compound, space group, measured, functional, remark, formation energy [eV per atom]
ScAgSnS4, Imma, -, DFT (LDA), doubtful: it includes the strain energy of another functional's geometry, -0.99
Cs2SnF6, Fm-3m, -, WC, doubtful: it includes the strain energy of another functional's geometry, -2.77
Zr3FeCu, C2/m, -, DFT-r2SCAN, -, 0.00
Zr8C2SO, C2/m, -, SevenNet-l3i5 (machine-learned potential), -, -0.98
In2Ga4Te3Se3, Cm, -, r2SCAN+D3(BJ), -, -0.51
Zr5Al3, Fmmm, Zr5Al3 (I4/mcm): formation enthalpy = -384 kJ/mol (Knudsen effusion), rMS-RPBEl, doubtful: it includes the strain energy of another functional's geometry, -0.32
Sc8FeRu3Pd4, I4/mmm, -, TM, doubtful: it includes the strain energy of another functional's geometry, -0.67
Hf4NbN4, I4/m, -, r2SCAN+rVV10, doubtful: it includes the strain energy of another functional's geometry, -1.73